Simulation summary

The (10-11) surface of La2Pd6In in P-3m1 (7.7 Å film) was studied in HSE06, where its theoretical bandgap equals 0.0 eV. A neutral vacant Hf site (site 1 of 4) in ordered HfS0.25Se0.75Te in Pm (24-site supercell, all Δμ = 0 relative to the elemental phases) was studied in r2SCAN+D3(BJ), where its defect formation enthalpy ΔH_f equals 5.0 eV. Substitutional Se on the As site in ZnPdLa2As2O2 in P-4m2 (substitution level 1/8) was studied in vdW-DF3-opt2 (remark: doubtful: it includes the strain energy of another functional's geometry), where its energy of substitution equals -0.9 eV. Within r2SCAN, PtRh2Fe(100) surface in I-4m2 (3.8 Å thick) is found to have a magnetic moment of 1.5 μB/atom. Within r2SCAN+D3(BJ)-ATM, Si substituting for Al in Ti7Al in Fm-3m (1 in 4) is found to have an energy of substitution of -0.8 eV. Within BLYP, substitutional Ag on the Pd site in CsCl-type PdMn (substitution level 1/16) is found to have a near-Fermi-level density of states (DOS, window half-width ≈ 0.4 eV) of 0.721 states/eV per atom, a total magnetization of the cell of 0.000 Bohr magnetons and a largest single-site spin moment (m_max) of 3.707 Bohr magnetons. Rh8MoTa in Cmmm was studied in rMS-RPBEl (remark: doubtful: it includes the strain energy of another functional's geometry), where its mixing enthalpy with respect to I4/mmm MoRh4 and I4/mmm TaRh4 equals -12.16 meV per atom. WSSe in Pnnm was studied in mTASK (remark: doubtful), where its electron band mass equals 0.47 mₑ. Ga substituting for Co in D019 WCo3 in P63/mmc (8.33% Ga) was studied in PBEsol (remark: doubtful: the cells may be in different spin or electronic states, so their differences needn't come from the stated change), where its near-Fermi-level density of states (DOS, window half-width ≈ 0.4 eV) equals 0.859 states/eV per atom. Substitutional Al on the Si site (site 1 of 2) in WNb3Si2C6 in P3m1 (substitution level 1/6) was studied in PBEsol, where its energy of substitution equals -0.2 eV. Within HSE06, ordered BaZr0.5Ti0.5O3 in Fm-3m is found to have a theoretical largest E_g near the Fermi energy of 3.883 eV and a theoretical E_gap (HOMO-LUMO) of 3.883 eV. As measured, BaZr0.5Ti0.5O3 (alloy, Pm-3m) has a band gap of 3.3 eV (diffuse reflectance). Within PBEsol, MoCa2O5(100) surface in C2 (4.3 Å thick) is found to have a surface energy per unit area of 1.3 J/m^2.